Computed values

Formula	Space group	System	lab value	Method	Volume [Å³/atom]
Hf3MnPd12	P4/mmm	-	-	hybrid DFT (HSE06)	15.7
MgZn7O8	P3m1	-	-	DFT (r2SCAN)	11.9
ZrHf4Co	P4/mmm	-	-	r2SCAN+rVV10	19.8
laitakarite (Bi4Se3)	R-3m	+1.2% uniaxial strain along [0001]	unstrained Bi4Se3 (R-3m): volume 30.08 Å³/atom (diffraction)	r2SCAN+D3(BJ)	30.8
Rb2LaInTe4	P2/m	-	-	vdW-DF-cx	37.9
TmMn2Ge2	I4/mmm	-	-	DFT (PBEsol)	16.1
Sr2CaSnO	P4/mmm	-	-	hybrid DFT (HSE06)	25.8
BiN9	R-3	-	-	r2SCAN+D3(BJ)	13.7